Calculated properties

r2SCAN gives a neutral O interstitial in Co5Se8 (I-4m2) (26-atom cell) a D(E) averaged from about 0.4 eV below to about 0.4 eV above EF of 0.586 states/eV per atom. LDA gives the point defect Hf_Al in NiAl₂O₄ (No. 141) (on 1 of 8 sublattice sites) a D(E) averaged from about 0.4 eV below to about 0.4 eV above EF of 0.460 states/eV per atom, a spin polarization ratio near the Fermi energy of -98.88 %, a cell spin magnetic moment of 7 μB and a maximum site-projected spin moment of 1.456 μB. r²SCAN+SOC predicts that the neutral point defect Ag_Al (site 1 of 3) in YAg₇Al₅ (No. 5) (26-site supercell) has a D(E) averaged from about 0.4 eV below to about 0.4 eV above EF of 0.300 states/eV per atom. PBEsol gives the neutral point defect V_Al (next to 10 Al) in LaFeAl₁₁ (No. 2) (26-site supercell) a D(E) averaged from about 0.4 eV below to about 0.4 eV above EF of 0.451 states/eV per atom. AM05 predicts that TiCoSi (No. 189) has a D(E) averaged from about 0.4 eV below to about 0.4 eV above EF of 0.693 states/eV per atom. MS2 gives the neutral point defect Sc_Sn (7-fold site) in Sc₂Ir₃Sn₂ (No. 160) (28-site supercell) a D(E) averaged from about 0.4 eV below to about 0.4 eV above EF of 0.436 states/eV per atom. PBEsol gives the neutral point defect V_W (next to 8 W) in NbW₅Mo₂ (No. 139) (32-site supercell) a D(E) averaged from about 0.4 eV below to about 0.4 eV above EF of 0.528 states/eV per atom. r²SCAN+SOC predicts that the point defect Pd_Au in Zr₂AuAl₂ (No. 12) (Pd doping level: 8.33%) has a D(E) averaged from about 0.4 eV below to about 0.4 eV above EF of 0.581 states/eV per atom. LDA predicts that the neutral point defect La_Mg in MgLa₂Y (No. 99) (32-site supercell) has a D(E) averaged from about 0.4 eV below to about 0.4 eV above EF of 1.293 states/eV per atom. PBEsol predicts that Ni₆InSn (No. 123) has a D(E) averaged from about 0.4 eV below to about 0.4 eV above EF of 1.087 states/eV per atom, a spin polarization ratio near the Fermi energy of -15.08 % and a maximum site-projected spin moment of 0.156 μB. HSE06 predicts that Nb₃TaCo₄Si₄ (No. 25) has a D(E) averaged from about 0.4 eV below to about 0.4 eV above EF of 0.289 states/eV per atom, a spin polarization ratio near the Fermi energy of 5.79 % and a maximum site-projected spin moment of 2.112 μB. PBEsol gives the neutral point defect Ga_Al in Ca₂GaAl (No. 63) (32-site supercell) a D(E) averaged from about 0.4 eV below to about 0.4 eV above EF of 0.623 states/eV per atom. r²SCAN+D4 gives Sr₃Cu₂O₅ (No. 71) a D(E) averaged from about 0.4 eV below to about 0.4 eV above EF of 0.190 states/eV per atom. r²SCAN+SOC predicts that a bismuth atom occupying an aluminum lattice site in beta1-Cu3Al (6.25% Bi-doped) (remark: doubtful) has a D(E) averaged from about 0.4 eV below to about 0.4 eV above EF of 0.233 states/eV per atom. HSE06 predicts that the neutral point defect V_Ag in Sc₃Pt₂Ag₃ (No. 157) (24-site supercell) has a D(E) averaged from about 0.4 eV below to about 0.4 eV above EF of 0.508 states/eV per atom. r2SCAN predicts that fct CoPt has a D(E) averaged from about 0.4 eV below to about 0.4 eV above EF of 0.837 states/eV per atom, a spin polarization ratio near the Fermi energy of -64.25 % and a maximum site-projected spin moment of 2.119 μB. As measured, it has an ordered moment of 1.7 μB (for Co, on a powder). PBEsol gives Y2Pt3Al (P63/mmc) a D(E) averaged from about 0.4 eV below to about 0.4 eV above EF of 0.500 states/eV per atom, a modulus of rigidity (Hill average) of 74.99 GPa, an aggregate Young's modulus Y (VRH) of 194.0 GPa, a single-crystal elastic constant C11 of 302.2 GPa, a single-crystal elastic constant C12 of 82.75 GPa and a single-crystal elastic constant C13 of 90.18 GPa. HSE06 predicts that the point defect Pb_In in La₃RhPt₂In₃ (No. 157) (on 1 of 9 sublattice sites) has a D(E) averaged from about 0.4 eV below to about 0.4 eV above EF of 0.550 states/eV per atom. PBEsol predicts that the point defect Zn_Pt in PtGe₂ (No. 58) (on 1 of 8 sublattice sites) has a D(E) averaged from about 0.4 eV below to about 0.4 eV above EF of 0.317 states/eV per atom. r2SCAN gives RuCu₈ (No. 139) a D(E) averaged from about 0.4 eV below to about 0.4 eV above EF of 0.678 states/eV per atom, a modulus of rigidity (Hill average) of 50.90 GPa, an aggregate Young's modulus Y (VRH) of 139.3 GPa, a single-crystal elastic constant C11 of 275.4 GPa, a single-crystal elastic constant C12 of 93.85 GPa and a single-crystal elastic constant C13 of 161.3 GPa. v2-sregTM gives AlB2-type ZrB₂ a D(E) averaged from about 0.4 eV below to about 0.4 eV above EF of 0.102 states/eV per atom. HISS gives HfTi₂Ge₂ (No. 127) a D(E) averaged from about 0.4 eV below to about 0.4 eV above EF of 0.508 states/eV per atom. r²SCAN+D3(BJ)-ATM gives Nb4W2Mo3 (P-3m1) (remark: doubtful: the average over energy may be far from the value at the Fermi level itself, and can even change the other way) a D(E) averaged from about 0.4 eV below to about 0.4 eV above EF of 0.550 states/eV per atom. PBEsol predicts that FeIr₄ZnGa₂ (No. 123) has a D(E) averaged from about 0.4 eV below to about 0.4 eV above EF of 0.406 states/eV per atom, a spin polarization ratio near the Fermi energy of -24.67 % and a maximum site-projected spin moment of 3.186 μB. AM05 gives a neutral O interstitial in Zr7TaC4N4 (Pm) (32-atom cell) a D(E) averaged from about 0.4 eV below to about 0.4 eV above EF of 0.290 states/eV per atom. PBEsol gives the neutral point defect C_Si (site 5 of 5) in Si₅C₃ (No. 156) (32-site supercell) a D(E) averaged from about 0.4 eV below to about 0.4 eV above EF of 0.155 states/eV per atom. HISS gives Ba₂Ag₄InSn₃ (No. 21) a D(E) averaged from about 0.4 eV below to about 0.4 eV above EF of 0.425 states/eV per atom. SG4 gives HfZr₂NbN₄ (No. 166) a D(E) averaged from about 0.4 eV below to about 0.4 eV above EF of 0.341 states/eV per atom. rev-vdW-DF2 predicts that SrRu2Ge2 (I4/mmm) has a D(E) averaged from about 0.4 eV below to about 0.4 eV above EF of 0.509 states/eV per atom. r2SCAN gives the point defect Co_Ni (site 2 of 3) in PdNi₆ (No. 166) (Co doping level: 16.7%) a D(E) averaged from about 0.4 eV below to about 0.4 eV above EF of 1.105 states/eV per atom, a spin polarization ratio near the Fermi energy of -72.54 %, a cell spin magnetic moment of 5.769 μB and a maximum site-projected spin moment of 1.943 μB. PBEsol gives the point defect Ga_B (site 3 of 3) in Hf₂B₃ (No. 63) (on 1 of 30 sublattice sites) a D(E) averaged from about 0.4 eV below to about 0.4 eV above EF of 0.299 states/eV per atom. r²SCAN+rVV10 gives the neutral point defect Coᵢ in SrCo₂Ga₃ (No. 63) (24-site supercell) a D(E) averaged from about 0.4 eV below to about 0.4 eV above EF of 0.573 states/eV per atom, a spin polarization ratio near the Fermi energy of -26.13 %, a cell spin magnetic moment of 8.826 μB and a maximum site-projected spin moment of 1.788 μB.